GeHfN2 (space group R-3m) / r2SCAN+rVV10 / elastic stiffness constant C33 365.6 GPa / elastic stiffness constant C44 78.98 GPa / Poisson's ratio ν_H in the Hill approximation 0.249 / aggregate compressional wave velocity V_P 5.909 km s⁻¹ / transverse wave speed c_T in a polycrystalline solid 3.418 km s⁻¹ / θ_D from the mean sound velocity 485.3 K
antiperovskite Sc₃BIn (space group Pm3̄m) / PBEsol / DOS within ~0.2 eV of E_F 0.973 states/eV per atom / arithmetic mean of the Voigt and Reuss shear moduli 56.82 GPa / VRH-averaged elastic modulus E 138.6 GPa / elastic stiffness constant C11 167.1 GPa / elastic stiffness constant C12 39.88 GPa / elastic stiffness constant C44 52.69 GPa
ordered MoS₁.₅Te₀.₅ (space group P3m1), under uniaxial strain of -1.5% in the [0001] direction / PBE+D3(BJ) / lattice parameter a 3.233 Å / unit cell dimension c 12.27 Å / mass per unit volume 6.214 g/cc / nearest-neighbor distance averaged over all atoms 2.457 Å / minimum first-shell distance around S 2.395 Å / longest S–neighbour distance in the first coordination sphere 2.419 Å
BeAl₂S₄, 2D slab / HSE06@PBE / computed bandgap 2.77 eV
ZnTa2O6 (space group C2/m), at 20 GPa / GW (G₀W₀@PBEsol) / computed bandgap 5.20 eV [measured: ZnTa2O6 (Pbcn) at ambient pressure: band gap 4.36 eV]
CuPt-ordered InP₀.₅As₀.₅ / r2SCAN (remark: without LO-TO splitting) / highest phonon wavenumber at q = 0 (without LO–TO splitting) 305 cm⁻¹
Sc₃Al₂InN₆ (space group P1̄), P1̄ configuration, 36% heteroatomic pairs / PBE0 (remark: doubtful: it includes the strain energy of another functional's geometry) / total energy with respect to the Cm-ordered phase -6.491 meV/atom
Ta2Cr3CN4 (space group Amm2) / PBE / computed bandgap 0.00 eV
cubic SrTiO₃ / MACE-MPA-0 (machine-learned potential) (remark: without LO-TO splitting) / highest phonon wavenumber at q = 0 (without LO–TO splitting) 501 cm⁻¹ [measured: highest zone-centre phonon 544 cm⁻¹ (cubic perovskite, single crystal, 300 K, infrared ellipsometry)]
ScTaO₄ (space group Cmmm), using the AlTaO₄ cell parameters / HSE06 / computed bandgap 4.22 eV
Ga₆SbAs₅ (space group P3m1), (112̄0) in-plane biaxial strain of +4.5% / PBEsol / ΔE vs. the undeformed cell 38.91 meV/atom / ⟨σ_∥⟩ (tension positive) 5.524 GPa
TaWAl10 (space group P312), -2.4% uniaxial strain along [11-20] / r2SCAN / unit cell dimension c 8.937 Å / mass per unit volume 5.751 g/cc / nearest-neighbor distance averaged over all atoms 2.746 Å / minimum first-shell distance around Al 2.733 Å / longest Al–neighbour distance in the first coordination sphere 2.877 Å / average transverse strain 0.568 %
MnFe₃ (space group C2/m), (001) in-plane biaxial strain of +2% / PET-OMat-S (machine-learned potential) / volume 11.2 Å³/atom
Ta₅TiC₆ (space group C2/m), (001) in-plane biaxial strain of -1.5% / PBEsol / DOS within ~0.4 eV of E_F 0.309 states/eV per atom / ΔE vs. the undeformed cell 10.23 meV/atom / ⟨σ_∥⟩ (tension positive) -10.20 GPa
CdGe2SnTe5 (space group P3m1), on the lattice of CuGe2SnTe5 / rev-vdW-DF2 / DOS within ~0.2 eV of E_F 0.553 states/eV per atom
HfS₂, 2D slab / HSE06 / ionisation energy 6.88 eV
Tl₃Pb (space group P6₃/mmc) / PBEsol / volume 28.6 Å³/atom
Cd₃MgSe₃Te (space group P3m1), under uniaxial strain of +0.5% in the [112̄0] direction / GLLB-SC / average electron effective mass 0.13 mₑ
alpha-MnS (space group Fm-3m), at 3 GPa / r2SCAN+rVV10 (remark: not the ground state) / net magnetic moment μ 2.46 Bohr magnetons per atom
WO₃ (space group P4̄2₁m) / LDA (remark: doubtful) / average electron effective mass 0.32 mₑ [measured: WO3 (P21/c): electron mass 0.9 m_e (298 K, approximate value)]
Sc₂Ta₂Al₃ (space group P6/mmm), (0001) in-plane biaxial strain of -0.5% / PBEsol / volume 17.7 Å³/atom
AsTaF₈ (space group Cmmm) / PBE+D3(BJ) (remark: doubtful) / direction-averaged hole mass m_h (harmonic mean) 2.692 mₑ
Ni9Al3C (space group P4/mmm), -1.2% biaxial strain in the (001) plane / PBE / strain along the (001) plane normal 1.504 %
TaNbO₅ (space group Pm) / LDA (remark: doubtful) / average electron effective mass 0.52 mₑ